La9In3C2 in P4/mmm / r²SCAN, with independent particles / film's extinction coefficient k at 193 nm 1.75 / film's refractive index n at 193 nm 0.98 / thickness for an optical density of 3 at 193 nm 65 nm
UYB₈ in Cmmm, no. 65 / r2SCAN / density 6.78 g/cm³ / energy above competing phases 11 meV/atom / cohesive energy 6.51 eV/atom / states at Fermi level 0.19 per eV per atom
(1 1 1)-oriented Cd₆Nd surface in P4/mmm, no. 123 / r2SCAN / surface energy 0.69 J/m2
PbGeTe2 in Pm / Boltzmann equation in r²SCAN+rVV10 / share of the lattice thermal conductivity that is tunnelling between modes at 300 K by the Boltzmann equation in r2SCAN 4.36 % / ratio of the best direction's lattice thermal conductivity to the worst's at 300 K by the Boltzmann equation in r2SCAN 1.68 / lattice thermal conductivity in its worst direction at 300 K by the Boltzmann equation in r2SCAN 1.34 W/(m K) / mean width of the phonons, as a share of their frequency, at 300 K by the Boltzmann equation in r2SCAN 3.07 % / mean lattice thermal conductivity in r2SCAN with dispersion forces at 300 K 1.75 W/(m K)
Na4PbBi3 in Pmma / r²SCAN+rVV10 / net magnetic moment 0.00 μB/atom
BaU2O7 in I41/amd / phonons at Γ and the response to a field (r²SCAN) / static permittivity, as AMSET was given it 17.6 / polar phonon's effective energy 39 meV
ZnMg₃S₄ in P4̄3m, no. 215 / Boltzmann equation in the hybrid HSE06 / share of the lattice thermal conductivity that is tunnelling between modes at 300 K by the Boltzmann equation in HSE06 1.53 % / ratio of the best direction's lattice thermal conductivity to the worst's at 300 K by the Boltzmann equation in HSE06 1.00 / lattice thermal conductivity in its worst direction at 300 K by the Boltzmann equation in HSE06 17.82 W/(m K) / mean width of the phonons, as a share of their frequency, at 300 K by the Boltzmann equation in HSE06 0.77 % / mean lattice thermal conductivity in HSE06 at 300 K 17.82 W/(m K)
BeZnO₂ in Pna2₁, no. 33, temperature: 300 / HSE06 / lattice thermal conductivity in its best direction at 300 K by the Boltzmann equation in HSE06 23.92 W/(m K) / mean lattice thermal conductivity with one isotope of each element at 300 K by the Boltzmann equation in HSE06 23.77 W/(m K) / share of the heat-carrying phonons' scattering that is by four-phonon collisions at 300 K by the Boltzmann equation in HSE06 3.0 % / free path beyond which half of the heat is carried at 300 K by the Boltzmann equation in HSE06 214.8 nm / lattice thermal conductivity along a at 300 K by the Boltzmann equation in HSE06 20.38 W/(m K) / lattice thermal conductivity along b at 300 K by the Boltzmann equation in HSE06 23.79 W/(m K)
NaRb₁₂ in Im3̄, no. 204 / r2SCAN / volume 90.5 Å³/atom
Sr6Y2Al4O15 in C2 / HSE06 / calculated band gap 5.72 eV
thortveitite-type In₂Si₂O₇ / HSE06 / calculated least direct gap 4.85 eV
Hg₄TeS₃ in Pmn2₁, no. 31 / r²SCAN+rVV10 / net magnetic moment 0.00 μB/atom
chalcopyrite CuGaTe2 in I-42d / r²SCAN, without spin-orbit coupling, averaged at 300 K, over all directions / mean hole mass 0.44 mₑ; vs experiment: CuGaTe2 (I-42d): hole mass 0.65 m_e (powder, doped, 300 K, density-of-states mass from measured Seebeck and Hall data)
Zn₄SeS₃ in R3m, no. 160 / r²SCAN+rVV10 / formation energy -0.93 eV/atom
TaAgRb₂S₄ in Fddd, no. 70 / r²SCAN+rVV10 / volume 29.0 Å³/atom; vs experiment: volume 29.64 Å³/atom (diffraction)
Li₂S₂ in P4₂/mnm, no. 136 / harmonic phonons in HSE06 (as a correction to r²SCAN's) / mean phonon frequency by HSE06 275 cm⁻¹ / zero-point energy by HSE06 51.2 meV per atom / lowest phonon among the waves that double the cell (negative if imaginary) by HSE06 76 cm⁻¹ / top of the phonon spectrum by HSE06 522 cm⁻¹ / root-mean-square displacement of Li along one axis at 0 K by HSE06 0.0921 Å / mean force constant of Li by HSE06 47.2 N/m
kyawthuite (BiSbO₄) in C2/c, no. 15 / DD-r²SCANH with spin-orbit coupling / calculated band gap 4.84 eV
Mg3ZnSe4 in P-43m / Boltzmann equation in r²SCAN+rVV10 / share of the lattice thermal conductivity that is tunnelling between modes at 300 K by the Boltzmann equation in r2SCAN 1.02 % / ratio of the best direction's lattice thermal conductivity to the worst's at 300 K by the Boltzmann equation in r2SCAN 1.00 / lattice thermal conductivity in its worst direction at 300 K by the Boltzmann equation in r2SCAN 15.57 W/(m K) / mean width of the phonons, as a share of their frequency, at 300 K by the Boltzmann equation in r2SCAN 0.72 % / mean lattice thermal conductivity at 300 K by the Boltzmann equation in r2SCAN 15.57 W/(m K)
Zr3NiH in Cmcm / r2SCAN / shear modulus 47 GPa / Young's modulus 126 GPa
orthorhombic LiTiO₅P / HSE06 / frequency of the strongest Raman line in HSE06 761 cm⁻¹ / scattering efficiency of the strongest Raman line above 50 cm⁻¹ in HSE06 564.7 10⁻⁹ per cm and steradian / scattering efficiency of all the Raman lines above 50 cm⁻¹, longitudinal ones aside, in HSE06 1152.5 10⁻⁹ per cm and steradian / share of the strongest Raman line in the spectrum's area, in HSE06 49 % / highest vibration at Γ, without the longitudinal shift, in HSE06 1163 cm⁻¹
Zn₂Y₅ in C2/c, no. 15 / r2SCAN / bulk modulus 34 GPa
KInTe2 in I4/mcm / HSE06 (remark: without LO-TO splitting) / highest zone-center phonon frequency 189 cm-1
(0 2 1)-oriented MgCaF₄ surface in C2/c, no. 15 / r2SCAN / ionization energy 8.45 eV
InZn₂AgTe₄ in I4̄2m, no. 121 / strained cells' stresses (r²SCAN) / longitudinal modulus, as AMSET was given it 71 GPa
In2Ti2O7 in Fd-3m / r²SCANh / calculated band gap 1.91 eV
NdZnAsO in P4/nmm / HSE06 / density 6.72 g/cm³ / energy above competing phases -78 meV/atom
(2 1 1)-oriented AlFe₇ surface in Im3̄m, no. 229 / r2SCAN / surface energy 2.56 J/m2
Bi2TiO5 in Cmc21 / r²SCAN+rVV10, without spin-orbit coupling, averaged at 300 K, over all directions / mean hole mass 1.81 mₑ
Cs₅Te₃ in I4/m, no. 87 / r2SCAN / density 4.37 g/cm³ / energy above competing phases -7 meV/atom / cohesive energy 2.49 eV/atom
K₂AsS₃ in P2₁/c, no. 14 / r2SCAN / formation energy -0.87 eV/atom
Ru₃Nb₂Li in P3̄m1, no. 164 / r2SCAN / net magnetic moment 0.00 μB/atom
Bi₂La₂O₇ in Fd3̄m, no. 227 / r²SCAN, from the optical spectrum / plasma energy of the free electrons 1.65 eV